{"compound": "Ca2TeSeO6", "space_group": "Pm, monoclinic", "method": "SevenNet-l3i5 (machine-learned potential)", "formation enthalpy [eV atom⁻¹]": -1.87}
{"compound": "AlIn5As6", "space_group": "Cm", "system": "-2% uniaxial strain along [010]", "method": "DFT (PBEsol)", "strain energy per atom [meV atom⁻¹]": 2.695, "σ (uniaxial, tension positive) [GPa]": -1.539}
{"compound": "Cs2BiVO4", "space_group": "C2, monoclinic", "method": "PET-OMat-S+D3(BJ) (machine-learned potential)", "V/N [Å3/atom]": 23.9}
{"compound": "CaPd5", "space_group": "P6/mmm, hexagonal", "method": "DFT (PBEsol)", "V/N [Å3/atom]": 17.5, "experimental value": "volume 16.15 Å³/atom (diffraction)"}
{"compound": "ScAlSb2", "space_group": "P4/mmm, tetragonal", "method": "SevenNet-l3i5 (machine-learned potential)", "Voigt–Reuss–Hill shear modulus [GPa]": 16.39, "modulus of elasticity (Hill average) [GPa]": 44.61, "elastic constant C11 [GPa]": 81.92, "elastic constant C12 [GPa]": 57.05, "elastic constant C13 [GPa]": 23.96, "elastic constant C33 [GPa]": 107.4}
{"compound": "MnSnAs", "space_group": "Fddd, orthorhombic", "method": "DFT (PBE)", "largest local spin magnetic moment μ_spin [μ_B]": 2.650}
{"compound": "beta-quartz silicon(IV) oxide", "system": "+1.6% biaxial strain in the (0001) plane, other dimensions held", "method": "non-SCC DFTB (tight binding)", "softest optical mode frequency at q = 0 (negative if unstable) [1/cm]": 70.83}
{"compound": "Pt4AgCuIn2", "space_group": "P4/mmm, tetragonal", "method": "DFT (PBE)", "average DOS within approximately ±0.2 eV of the Fermi level [states/eV per atom]": 0.267}